Computed values

[DFT (r2SCAN)] Pt4Pd3NiSi8 (Pm), +2% biaxial strain in the (001) plane: distance from Ni to its farthest first-shell neighbor = 2.960 Å, strain perpendicular to the (001) plane = -1.637 %
[WC] BaAgBi (P63/mmc): V/N = 32.1 Å³ per atom; vs measured: volume 32.17 Å³/atom (293 K, diffraction)
[DFT (r2SCAN)] In2AlSb2As (P3m1), +2.4% biaxial strain in the (0001) plane, other dimensions held: lowest optical phonon frequency at Γ (imaginary shown as negative) = 35.60 cm⁻¹
[GLLB-SC] perovskite BaZrS3 (Pnma), +1.5% biaxial strain in the (010) plane: calculated band gap = 2.28 eV; vs measured: unstrained BaZrS3 (Pnma): band gap 1.78 eV (powder, diffuse reflectance)
[CHGNet 0.3.0 (machine-learned potential)] fluorite-type Ga2Au: V/N = 20.0 Å³ per atom; vs measured: volume 18.57 Å³/atom (diffraction)
[PET-OMat-S (machine-learned potential)] monoclinic NiPt2Co (Cm, No. 8): lowest optical phonon frequency at Γ (imaginary shown as negative) = 90.06 cm⁻¹
[DFT (LDA)] Sn3SSe2 (P-3m1): V/N = 24.8 Å³ per atom
[DFT (LDA)] SrCaZrMoO6 (Pmmm), on the lattice of SrCaZrMnO6: DOS near E_F (about ±0.2 eV) = 0.300 states/eV per atom
[DFT-PBEsol] rhombohedral CsGeI3, +1% biaxial strain in the (11-20) plane, other dimensions held (remark: doubtful): relative permittivity ε_r (electronic contribution, averaged over directions) = 7.467, static refractive index n(0) averaged over directions = 2.733
[HSE06@PBE] orthorhombic AgRb2Sb (Cmcm, No. 63), +0.8% biaxial strain in the (100) plane: calculated smallest direct gap = 1.850 eV
[PET-OMat-S+D3(BJ) (machine-learned potential)] β-Si3N4, +2% biaxial strain in the (0001) plane: V/N = 10.8 Å³ per atom; vs measured: unstrained Si3N4 (P63/m): volume 10.40 Å³/atom (295 K, diffraction)
[DFT-PBE] cubic TiSrO3 (Pm-3m, No. 221), +4.5% biaxial strain in the (001) plane, other dimensions held: lowest optical phonon frequency at Γ (imaginary shown as negative) = -310.9 cm⁻¹, relative permittivity ε_r (electronic contribution, averaged over directions) = 6.513; vs measured: unstrained TiSrO3 (cubic perovskite, Pm-3m): electronic permittivity 5.1 (single crystal, ellipsometry)
[r2SCAN+D3(BJ)] rhombohedral Mg2PBr (R3m, No. 160): V/N = 26.6 Å³ per atom
[DFT (LDA)] VSi5C6 (P3m1), spins alternating (10-10) planes: magnetic moment = 0.00 μB per atom
[AM05] ZnNi2O4 (Fd-3m), spins ferromagnetic: calculated band gap = 0.00 eV
[DFT-PBEsol] monoclinic ordered Hf0.75Zr0.25N (C2/m, No. 12), -1.5% uniaxial strain along [010]: DOS near E_F (about ±0.2 eV) = 0.297 states/eV per atom, energy difference ΔE with respect to the unstrained lattice = 3.151 meV atom⁻¹, uniaxial stress σ (positive in tension) = -5.665 GPa
[DFT-PBE] tetragonal Al5AuW2 (P4/mmm, No. 123), at 5 GPa: volumetric change = -2.985 %
[DFT (LDA)] tetragonal GeSb2Te4 (I-4m2, No. 119): V/N = 30.2 Å³ per atom
[DFT-PBEsol] Cd4S3Te (P3m1), -1.2% biaxial strain in the (0001) plane: lowest optical phonon frequency at Γ (imaginary shown as negative) = 26.34 cm⁻¹
[PET-OMat-S (machine-learned potential)] IrCo4Al7 (Pmmm), -1% biaxial strain in the (001) plane: energy difference ΔE with respect to the unstrained lattice = 3.468 meV atom⁻¹, ⟨σ_∥⟩ (tension positive) = -3.759 GPa
[DFT-PBEsol] ScGa2AlO6 (R3): V/N = 9.9 Å³ per atom
[DFT-PBE] orthorhombic BiPbMn (Fddd, No. 70): magnetic moment = 1.10 μB per atom
[DFT-PBEsol] tetragonal Al2Pt (I4/mmm, No. 139): DOS near E_F (about ±0.2 eV) = 0.240 states/eV per atom, Fermi-surface average of v_F = 9.663 10⁵ m/s
[MACE-MPA-0 (machine-learned potential)] breithauptite (NiSb) (P6_3/mmc, No. 194), +1% uniaxial strain along [0001]: V/N = 17.8 Å³ per atom; vs measured: unstrained NiSb (P63/mmc): volume 17.22 Å³/atom (diffraction)